Calculated properties

Q: What does hybrid DFT (HSE06) give for intermetallic LaIrAl3 (I4mm, #107) (remark: without LO-TO splitting)?
A: The ω_max(Γ) is 334 cm-1.

Task: estimate the hybrid DFT (HSE06) result for Al2SiO (I-42d, #122).
Answer: DOS within ~0.2 eV of EF 0.028 states/eV per atom

Task: estimate the r2SCAN+SOC result for CaIn2PbBr6 (calcium indium lead bromide) (R3, #146) (-3% uniaxial strain along [0001]).
Answer: strain energy per atom 0.932 meV per atom and stress along the uniaxial loading direction (positive for tension) -0.267 GPa

Task: estimate the WC result for monoclinic CaC2-III.
Answer: volume 15.7 Å³/atom
Measurements on CaC2 (P-1) find a volume of 16.32 Å³/atom (diffraction).

Task: estimate the r2SCANh result for ScAl5N6 (P3m1) (-3% biaxial strain in the (0001) plane).
Answer: computed Eg (direct) 4.023 eV

Task: estimate the PET-OMat-S (machine-learned potential) result for LiAu2SbS4 (I-4).
Answer: formation energy -0.24 eV/atom

Q: What does DFT (PBEsol) give for NaLi2BiBr6 (sodium lithium bismuth bromide) (R-3, #148) (+1.5% biaxial strain in the (0001) plane)?
A: The min. optical phonon freq. at Γ (imag. as negative) is 47.09 cm-1, the relative permittivity εr (electronic contribution, averaged over directions) is 3.782, the n_avg (long-wavelength limit, mean over directions) is 1.945 and the optical anisotropy Δn (ne − no) is -0.221.

Task: estimate the DFT (PBEsol) result for La2Pd2PBiO2 (P4mm) (at 10 GPa).
Answer: volume 17.3 Å³/atom

Q: What does rigid-ion Morse (force field) give for ZrSnO4 (zirconium tin oxide) (P2_12_12_1, #19) (remark: doubtful: the reference from which the result counts may be unsound)?
A: The energy of mixing ΔE_mix (reference states: ZrO2 and SnO2, both in space group Pbca) is 3.637 meV per atom.

Q: What does hybrid DFT (HSE06) give for intermetallic TiRu2Al3 (P4/mmm, #123) (remark: without LO-TO splitting)?
A: The ω_max(Γ) is 402 cm-1.

Q: What does DFT (r2SCAN) give for In2Ga4P3Sb3 (P3m1, #156) (on the lattice of In2Ga4As3Sb3)?
A: The mean distance to the closest neighbouring atom is 2.517 Å and the average distance from the P site to its 4 nearest neighbors is 2.549 Å.

Q: What does DFT (PBEsol) give for AlScN2 (C2/m) (-1.5% biaxial strain in the (100) plane)?
A: The strain energy per atom is 7.817 meV per atom and the mean in-plane normal stress in the tension-positive convention is -8.706 GPa.

Q: What does SCAN0 give for YScAlN3 (yttrium scandium aluminum nitride) (P3m1, #156) (+0.8% uniaxial strain along [1-100])?
A: The computed band gap is 2.33 eV.

Q: What does DFT (r2SCAN) give for intermetallic ZrTiSn (P4/nmm, #129)?
A: The cell parameter a is 4.027 Å, the unit-cell edge length c is 7.754 Å, the crystallographic density Dx is 6.808 g cm⁻³ and the mean distance to the closest neighbouring atom is 2.881 Å.

Q: What does DFT (r2SCAN) give for ordered SnS0.25Se0.75 (R-3m, #166) (-1.2% uniaxial strain along [1-100])?
A: The volume is 26.4 Å³/atom.

Task: estimate the PET-OMAD-S (machine-learned potential) result for intermetallic TiAgAl2 (P4/mmm, #123).
Answer: formation energy -0.28 eV/atom

Task: estimate the r2SCAN+SOC result for Y2AgC (yttrium silver carbide) (R-3m, #166).
Answer: DOS within ~0.2 eV of EF 0.869 states/eV per atom and Fermi velocity averaged over the Fermi surface 3.071 10⁵ m/s

Task: estimate the sX-LDA result for wurtzite CdTe (P6_3mc, #186) (+1% uniaxial strain along [0001]).
Answer: min. optical phonon freq. at Γ (imag. as negative) 30.58 cm-1

Q: What does PET-OMAD-S (machine-learned potential) give for HfSb2 (hafnium antimonide) (P4/nmm, #129) (+6.75% shear strain between [110] and [001])?
A: The min. optical phonon freq. at Γ (imag. as negative) is 64.06 cm-1.

Q: What does hybrid DFT (HSE06) give for PbMg3Se2Te2 (Amm2)?
A: The computed Eg (direct) is 2.873 eV and the reciprocal of the direction-averaged inverse hole effective mass is 0.733 m0.

Q: What does MS2 give for In3AlSbN3 (Pmm2)?
A: The computed band gap is 0.00 eV.

Q: What does DFT (PBEsol) give for alpha-Sr2VO4 (I4/mmm) (+2.4% biaxial strain in the (100) plane) (remark: without LO-TO splitting)?
A: The ω_max(Γ) is 592 cm-1.
When unstrained Sr2VO4 (tetragonal K2NiF4-type, I4/mmm) is measured, the highest zone-centre phonon is 612 cm⁻¹ (ceramic, 13 K, infrared reflectivity).

Task: estimate the AM05 result for LiAgTe (Cmme).
Answer: computed band gap 1.93 eV

Q: What does DFT (LDA) give for In3B2As4Sb (R3m) (remark: doubtful)?
A: The DOS within ~0.2 eV of EF is 0.059 states/eV per atom.